DFT results

cubic Sn₃SrBa₄O₁₂ [Im3̄m, cubic] by r2SCAN => real permittivity ε′ at 633 nm 2.5, optical dielectric constant (imaginary part, 633 nm) 0.47
triclinic FeMg₃Ca₄Si₈O₂₄ [P1, triclinic] by r2SCAN+U => ratio of bulk to shear moduli (K/G) 1.70, vl 7.82 km s⁻¹, transverse acoustic velocity 4.49 km s⁻¹, average sound velocity 4.99 km s⁻¹, Debye temperature 666 K, minimum lattice contribution to the thermal conductivity 1.9 W/(m K)
Ca3Mg8Zn3 [Immm] by r2SCAN => V/N 24 A^3/atom
tetragonal InMnNi₂ [I4/mmm, tetragonal] by r2SCAN => site-resolved magnetic moment (Ni) 0.58 μB, site-resolved magnetic moment (Mn) 3.84 μB, site-resolved magnetic moment (In) -0.03 μB [experiment: InMnNi2 (Fm-3m): ordered moment 0.34 μB (for Ni, 15 K, XMCD), ordered moment 3.7 μB (for Mn, 15 K, XMCD)]
Sn3Bi4 [P-43m] by r2SCAN+rVV10 => n(Sn 5s) per atom summed over filled states 1.5, Sn 5s-band center vs. VBM (occupied states) -7.01 eV, n(Sn 5p) per atom summed over filled states 2.5, n(Bi 6s) per atom summed over filled states 1.8, Bi 6s-band center vs. VBM (occupied states) -10.58 eV, n(Bi 6p) per atom summed over filled states 3.2
monoclinic TlIBr₄ [C2/c, monoclinic] by r2SCAN+rVV10 => V/N 40 A^3/atom
tetragonal Ga₄Rh₅Mn [P4/mmm, tetragonal] by r2SCAN => perceptual lightness L* 76, CIELAB red-green coordinate a* -1, yellowness (b*) 3, CIELAB chroma C* 3
Ca2PbGeCl8 [P2/m] by r2SCAN+rVV10 => n(Pb 6s) per atom summed over filled states 2.0, Pb 6s-band center vs. VBM (occupied states) -6.12 eV, n(Pb 6p) per atom summed over filled states 1.2, n(Ge 4s) per atom summed over filled states 2.0, Ge 4s-band center vs. VBM (occupied states) -5.47 eV, n(Ge 4p) per atom summed over filled states 1.4